Simulation summary

AlZr$_{3}$N$_{2}$ (P6$_{3}$/mmc, No. 194) by r2SCAN+rVV10 -> ΔE$_{f}$ -1.50 eV per atom
VGe (P213) by r2SCAN meta-GGA -> ΔE$_{f}$ -0.26 eV per atom
Cu3Ni4GeV16O48 (C2) by r2SCAN meta-GGA -> ΔE$_{f}$ -2.20 eV per atom
Bi2Mg4O9 (P1), no spin by r2SCAN meta-GGA -> ΔE$_{f}$ -2.02 eV per atom
CsAsTeO$_{6}$ (P312, No. 149) by HSE06 hybrid DFT -> ΔE$_{f}$ -1.29 eV per atom
WRu$_{6}$In$_{5}$ (Cmmm, No. 65) by r2SCAN meta-GGA -> ΔE$_{f}$ -0.04 eV per atom
MnAuSn (F-43m) by r2SCAN meta-GGA -> ΔE$_{f}$ -0.26 eV per atom
HfAgGa$_{2}$ (P4/mmm, No. 123) by r2SCAN meta-GGA -> ΔE$_{f}$ -0.31 eV per atom
Mg$_{17}$TlAl$_{11}$ (Cm, No. 8) by r2SCAN meta-GGA -> ΔE$_{f}$ -0.01 eV per atom
In4GeSb2Te (I-42m) by r2SCAN meta-GGA -> ΔE$_{f}$ -0.25 eV per atom
CaSnF$_{6}$ (R$\bar{3}$, No. 148) by r2SCAN+U -> ΔE$_{f}$ -3.34 eV per atom
Rb$_{5}$NdO$_{4}$ (Pmmn, No. 59) by r2SCAN meta-GGA -> ΔE$_{f}$ -1.75 eV per atom
tetragonal BaWO$_{4}$ by HSE06+D3 -> ΔE$_{f}$ -2.68 eV per atom [experiment: formation enthalpy = -407.7 kcal/mol (298 K)]
MnSc2Se4 (Fd-3m) by r2SCAN meta-GGA -> ΔE$_{f}$ -1.68 eV per atom
K$_{2}$Ca$_{4}$USi$_{4}$O$_{16}$ (P$\bar{1}$, No. 2) by r2SCAN meta-GGA -> ΔE$_{f}$ -3.17 eV per atom
Sr3Bi2Se6 (R-3m) by HSE06+D3 -> ΔE$_{f}$ -1.46 eV per atom
FeCo$_{3}$Ga$_{2}$ (P4/mmm, No. 123) by r2SCAN meta-GGA -> ΔE$_{f}$ -0.20 eV per atom
Sr$_{2}$SiS$_{4}$ (P2$_{1}$/m, No. 11) by r2SCAN+rVV10 -> ΔE$_{f}$ -1.84 eV per atom
CaCu$_{4}$P$_{2}$ (P4$_{2}$/mnm, No. 136) by r2SCAN+rVV10 -> ΔE$_{f}$ -0.52 eV per atom
Ba$_{4}$Zr$_{3}$TiO$_{12}$ (R3m, No. 160), spin-unpolarized by r2SCANh -> ΔE$_{f}$ -3.56 eV per atom
RaGaAlSe$_{4}$ (P4/nbm, No. 125) by r2SCAN+rVV10 -> ΔE$_{f}$ -1.36 eV per atom
V$_{4}$SiSb$_{2}$ (I4/mcm, No. 140) by r2SCAN meta-GGA -> ΔE$_{f}$ -0.40 eV per atom
Ca$_{6}$TaO$_{8}$ (Fm$\bar{3}$m, No. 225) by r2SCAN meta-GGA -> ΔE$_{f}$ -3.15 eV per atom
CdSiF$_{6}$ (R$\bar{3}$, No. 148) by r2SCAN meta-GGA -> ΔE$_{f}$ -3.09 eV per atom
Y2Mo4O15 (P21/c) by r2SCAN meta-GGA -> ΔE$_{f}$ -2.61 eV per atom
Au$_{9}$Sn (C2/m, No. 12) by r2SCAN meta-GGA -> ΔE$_{f}$ 0.01 eV per atom
Cs$_{2}$PbBi$_{2}$ (Ibam, No. 72) by r2SCAN+rVV10 -> ΔE$_{f}$ -0.36 eV per atom
Nb3SiN (Cmcm) by r2SCAN meta-GGA -> ΔE$_{f}$ -0.93 eV per atom
BaSrO$_{2}$ (R$\bar{3}$m, No. 166) by r2SCAN meta-GGA -> ΔE$_{f}$ -2.85 eV per atom
Hf$_{2}$Ta$_{3}$Si$_{4}$ (Pnma, No. 62) by r2SCAN meta-GGA -> ΔE$_{f}$ -0.80 eV per atom
Fe$_{5}$Co (P$\bar{3}$m1, No. 164) by r2SCAN meta-GGA -> ΔE$_{f}$ -0.08 eV per atom
Zr$_{5}$Sn$_{3}$ (P6$_{3}$/mcm, No. 193) by r2SCAN meta-GGA -> ΔE$_{f}$ -0.63 eV per atom [experiment: formation enthalpy = -570 kJ/mol, or -0.738 eV per atom]